Simulation summary

Calculations on WTi₃Si₂Ge₂ (space group #47) with r2SCAN yield a V/N of 15.1 Å3/atom.

Calculations on MnC₂N₂SeS (space group #8) with LDA (remark: not the ground state) yield a V/N of 17.2 Å3/atom.

With HSE06, we obtain for zirconium nitride (space group #160) a V/N of 12.1 Å3/atom. In the lab, ZrN (Fm-3m) shows a volume of 11.99 Å³/atom (diffraction).

Calculations on Li₄HfS₄ (space group #121) with SevenNet-l3i5 (machine-learned potential) yield a V/N of 22.5 Å3/atom.

Calculations on Li₂Sr₂PSb (space group #187) with r2SCAN yield a V/N of 25.2 Å3/atom.

Calculations on In₂B₄As₃Sb₃ (space group #156) with LDA yield a V/N of 19.8 Å3/atom.

With r2SCAN, we obtain for sodium lutetium sulfide (space group #166) a V/N of 21.6 Å3/atom. When NaLuS2 (R-3m) is measured, the volume is 21.69 Å³/atom (300 K, diffraction).

With PET-OMAD-S (machine-learned potential), we obtain for SrIrPdGa₂ (space group #119) a V/N of 19.0 Å3/atom.

Calculations on Ti₂Si₃ (space group #43) with PET-OMAD-S (machine-learned potential) yield a V/N of 13.8 Å3/atom.

Calculations on ilmenite CdSnO3 (space group R-3) (-1.5% uniaxial strain along [11-20]) with MACE-MPA-0 (machine-learned potential) yield a V/N of 13.5 Å3/atom.

With r2SCAN, we obtain for RbAlSe₂ (space group #166) a V/N of 25.2 Å3/atom.

With r2SCAN, we obtain for BeZn₂Te₃ (space group #156) (P = 2 GPa) a V/N of 25.7 Å3/atom.

With r²SCAN+rVV10, we obtain for Ta2CrRh9 (space group P-3m1) a V/N of 14.0 Å3/atom.

Calculations on In₃Ga₂AsBi₄ (space group #160) with PBEsol yield a V/N of 33.4 Å3/atom.

With MACE-MPA-0 (machine-learned potential), we obtain for indium niobate (space group #216) a V/N of 30.6 Å3/atom. In the lab, InNbO4 (P2/c) shows a volume of 11.96 Å³/atom (diffraction).

With PBEsol, we obtain for Cs₂Li₄AsSb (space group #25) a V/N of 28.6 Å3/atom.

With PBEsol, we obtain for bismuth scandate (space group #161) a V/N of 13.5 Å3/atom. Measurements on BiScO3 (C2) find a volume of 13.73 Å³/atom (diffraction).

With LDA, we obtain for α-hexacelsian (barium aluminosilicate) a V/N of 14.2 Å3/atom. As measured, BaAl2Si2O8 (P21/c) has a volume of 14.35 Å³/atom (diffraction).

Calculations on MgAgAs-type LuNiSb with PBEsol yield a V/N of 19.6 Å3/atom. In experiments on it, the volume is 20.04 Å³/atom (diffraction).

Calculations on magnesium nitride (space group #194) with PET-OMAD-S (machine-learned potential) yield a V/N of 12.6 Å3/atom.

Calculations on PdSiTe (space group F-43m) with r²SCAN-L yield a V/N of 21.6 Å3/atom.

With AM05, we obtain for CaMoN₂ (space group #194) a V/N of 11.0 Å3/atom.

Calculations on MgY₃N (space group #221) with r2SCAN yield a V/N of 23.2 Å3/atom.

With PBEsol, we obtain for KScZr₂O₆ (space group #44) a V/N of 12.8 Å3/atom.